Simulation summary

Compound & Symmetry & System & lab value & Functional & Remark & Result \\
\hline
V3MnGa2C2 & #187 & - & - & optPBE-vdW & - & theoretical band gap 0.00 eV \\
H2Zn2O3 & #164 & - & - & sX-LDA & - & theoretical band gap 3.92 eV \\
GaBN2 & #39 & - & - & DFT (LDA) & - & theoretical band gap 2.64 eV \\
Na2O & #141 & - & - & DFT (r2SCAN) & - & theoretical smallest direct gap 0.528 eV \\
Mn2C & P63/mmc & - & - & TM & - & energy of formation -0.08 eV/atom \\
Sc2Co3Ir3B4 & #191 & - & - & DFT-PBEsol & - & net moment 0.00 μB/atom \\
WSSe & #187 & -0.5% biaxial strain in the (0001) plane & - & r2SCAN+D3(BJ) & - & lattice constant a 3.215 Å; lattice constant c 12.77 Å; density 8.568 g/cm³; mean distance to the nearest neighbour 2.465 Å; shortest distance from W to its first shell of neighbours 2.416 Å; longest distance from W to its first shell of neighbours 2.515 Å \\
Gd3Al5O12 & Ia-3d & on the lattice of Gd3Ga5O12 & - & HSE12s & - & net moment 1.05 μB/atom \\
N2SeS2O2 & C2/c & - & - & rev-vdW-DF2 & - & mean electron mass 2.44 m_e \\
Pb4H6Cl10Si4 & #2 & at 4.5 GPa & - & HISS & - & theoretical band gap 2.50 eV \\
MgY2Te4 & #166 & on the lattice of MgBi2Te4 & - & PET-MAD-S 1.6+D3(BJ) (machine-learned potential) & - & bulk modulus 28 GPa \\
chalcopyrite MgSiP2 & #122 & - & - & DFT-PBEsol & - & mean electron mass 0.34 m_e \\
K2PdSe2 & #71 & - & - & TASK & - & theoretical band gap 1.36 eV \\
FrRb2TaTe4 & #111 & P222 order with 67% unlike pairs & - & DFT (r2SCAN) & - & energy of formation -0.96 eV/atom \\
Si13C & #44 & - & - & MEAM (force field) & - & shear modulus (Hill average) 65.46 GPa; Young's modulus (Hill average) 162.7 GPa; Poisson's ratio (Hill average) 0.242; Vickers hardness (empirical estimate) 9.885 GPa; longitudinal speed of sound in a polycrystal 8.946 km/s; transverse speed of sound in a polycrystal 5.217 km/s \\
Hg2SO4 & P2/c & - & - & DFT (r2SCAN) & - & theoretical band gap 2.32 eV \\
Co5Ni3Mn2 & #38 & - & - & DFT-PBEsol & - & volume 10.2 Å³/atom \\
C8H7BrO2Ru & P-1 & - & - & DFT (LDA) & doubtful: the cell isn't fully relaxed & theoretical smallest direct gap 2.511 eV \\
Zn2SiO4 & #122 & at 2.5 GPa & Zn2SiO4 (willemite, R-3) at ambient pressure: band gap 5.4 eV & hybrid DFT (HSE06) & - & theoretical band gap 4.75 eV \\
LaScO3 & #167 & on the lattice of LaAlO3 & unstrained LaScO3 (Pnma): band gap 6.0 eV (onset of optical conductivity) & hybrid DFT (HSE06) & - & theoretical band gap 6.26 eV \\
TiMoS2Te2 & #187 & - & - & rev-vdW-DF2 & - & volume 21.6 Å³/atom \\
V4Co5Bi5 & #82 & - & - & DFT (r2SCAN) & - & volume 18.0 Å³/atom \\
LiAu5 & #10 & - & - & BEEF-vdW & doubtful: it includes the strain energy of another functional's geometry & energy of formation -0.20 eV/atom \\
N & #194 & +2% biaxial strain in the (0001) plane & - & rev-vdW-DF2 & doubtful: two programs disagree under rev-vdW-DF2 & hole mass (harmonic mean over directions) 3.316 m_e \\